At the PBE+D3(BJ) level, In2Ga2SSe3 (P3m1, no. 156) ((0001) plane strained biaxially by -1%) shows a strain perpendicular to the (0001) plane of 0.575 %. According to vdW-DF-cx, MoSiC2 (P-4m2, no. 115) has a mean atomic volume of 11.9 Å^3/atom. At the MACE-MPA-0 (machine-learned potential) level, Nb2C (P-3m1, no. 164) ((0001) plane strained biaxially by +1%) shows a mean atomic volume of 14.2 Å^3/atom. According to GGA-PBE, CoAgSb4 (P21/c, no. 14) has a mean atomic volume of 23.2 Å^3/atom. According to r2SCAN meta-GGA, Sc3In2N5 (R-3m, no. 166) has a mean atomic volume of 11.9 Å^3/atom. According to GGA-PBE, NaLiFe4O6 (P-3m1, no. 164) has a ΔE_f of -1.28 eV atom⁻¹. At the PBE+D3(BJ) level, cubic CsO4Cl (remark: without LO-TO splitting) shows a highest Γ-point phonon frequency of 1047 cm-1. At the GGA-PBE level, TaWMo2 (P2/m) (+2% biaxial strain in the (001) plane) shows a mean atomic volume of 16.8 Å^3/atom. According to GGA-PBEsol, SnCdO2 (P4mm, no. 99) (remark: doubtful: it includes the strain energy of another functional's geometry) has a ΔE_f of -1.04 eV atom⁻¹. At the PET-OMat-S (machine-learned potential) level, Ta2RuNiSi2 (R-3m, no. 166) shows a K_0 of 160 GPa. According to GGA-PBE, Ta2O5 (Pmm2, no. 25) (under uniaxial strain of -1% in the [100] direction) has a distance from O to its farthest first-shell neighbor of 2.177 Å and a mean transverse normal strain of 0.091 %. At the HSE06 hybrid DFT level, BaTiO3 (Amm2, no. 38) ((100) plane strained biaxially by +2.4%) shows a calculated lowest direct band-gap energy E_dir of 4.778 eV. Measurements on unstrained BaTiO3 (tetragonal, P4mm) find a smallest direct gap of 3.13 eV (single crystal, 298 K, from k^2 extrapolation, optical absorption edge). At the GGA-PBEsol level, Pt4TiSi3 (Pm, no. 6) ((010) plane strained biaxially by -2.4%) shows a lattice parameter a of 5.609 Å, a b-axis lattice constant of 3.816 Å, a lattice constant c of 5.703 Å, a density of 12.44 g/cm³, a ⟨d_NN⟩ of 2.415 Å and a minimum first-shell coordination distance d_min of Pt of 2.354 Å. According to GGA-PBEsol, Si5Ge3 (P-43m) (-2% biaxial strain in the (110) plane) has an E_strained − E_unstrained of 10.37 meV per atom and an average in-plane stress (σ_xx + σ_yy)/2 (tensile > 0) of -3.959 GPa. According to r2SCAN meta-GGA, Co3Ni2Si10 (C2/m, no. 12) (under uniaxial strain of -2% in the [100] direction) has a distance from Co to its farthest first-shell neighbor of 2.319 Å and a mean transverse normal strain of 0.542 %. According to GW (G0W0 from PBE), PbSnO3 (Amm2, no. 38) has a calculated lowest direct band-gap energy E_dir of 3.656 eV. Experiment gives PbSnO3 (Fd-3m) a band gap of 2.8 eV (powder, UV-vis diffuse reflectance). At the GGA-PBE level, NiVSbO6 (Cc, no. 9) (remark: not the ground state) shows a highest spin magnetic moment among all atomic sites of 1.492 μ_B. According to revPBE, LiMg (P4/mmm) (on the lattice of LiBi) has a bulk resistivity × MFP, c direction of 11.78 10⁻¹⁶ Ω m². According to GGA-PBEsol, zinc-blende MgO (remark: without LO-TO splitting) has a highest Γ-point phonon frequency of 499 cm-1. Measurements on MgO (rocksalt, Fm-3m) find a highest zone-centre phonon of 396 cm⁻¹ (single crystal, 300 K, infrared spectroscopic ellipsometry). According to GGA-PBEsol, Co3Cu3Sn2 (Pmm2, no. 25) (under uniaxial strain of +2.4% in the [100] direction) has a lattice parameter a of 4.341 Å, a b-axis lattice constant of 5.287 Å, a lattice constant c of 4.552 Å, a density of 9.613 g/cm³, a ⟨d_NN⟩ of 2.522 Å and a minimum first-shell coordination distance d_min of Cu of 2.470 Å. According to LAK, Li5F3Cl2 (R-3m) (at 6 GPa) has a calculated band gap of 5.70 eV. At the HSE06@PBE level, AlB2N2P (Cm, no. 8) (-1.5% axial strain along [001] at fixed cross-section) shows a calculated band gap of 1.64 eV. According to GGA-PBEsol, Al4PAs3 (Pmm2, no. 25) ((001) plane strained biaxially by -2.4%) (remark: doubtful) has an orientationally averaged effective hole mass (harmonic average) of 0.405 m0. At the r2SCAN meta-GGA level, WSnO4 (Pnna) (-2.4% biaxial strain in the (010) plane) shows a lattice parameter a of 5.481 Å, a b-axis lattice constant of 11.92 Å, a lattice constant c of 4.892 Å, a density of 7.619 g/cm³, a ⟨d_NN⟩ of 1.911 Å and a minimum first-shell coordination distance d_min of Sn of 2.177 Å. Measurements on WSnO4 (Pnna) find a = 5.627, b = 11.649, c = 4.997 Å (diffraction, on the paper's own axes). According to r2SCAN meta-GGA, ErS2 (P4/nmm, no. 129) has a net magnetic moment μ of 0.97 μ_B/atom. According to PBE+U, Cd3MnFeO5 (Cm, no. 8) has a mean atomic volume of 12.7 Å^3/atom. According to GGA-PBEsol, Nb3AsP2 (Cm, no. 8) (ordered Cm structure with 42% unlike-atom pairs) has a ΔE_f of -0.98 eV atom⁻¹. According to GGA-PBE, a nanosheet of MoTe2 has an electron affinity of 3.79 eV. According to PET-OMAD-S (machine-learned potential), HfVNb2N4 (P2/m) (+1.6% biaxial strain in the (100) plane, other dimensions held) has an E_strained − E_unstrained of 10.97 meV per atom and an average in-plane stress (σ_xx + σ_yy)/2 (tensile > 0) of 10.32 GPa. According to GGA-PBE, hexagonal close-packed Re (at 10 GPa) has a D(E) averaged from about 0.2 eV below to about 0.2 eV above E_F of 0.827 states/eV per atom and an average v_F of 5.697 10⁵ m/s. According to GW (G0W0 from PBE), tetragonal PbTiO3 (P4mm, no. 99) ((001) plane strained biaxially by +1.6%) has a calculated band gap of 3.34 eV. According to PBE+U, Eu2Ru5Ge9 (I4/mmm, no. 139) has a highest spin magnetic moment among all atomic sites of 6.670 μ_B.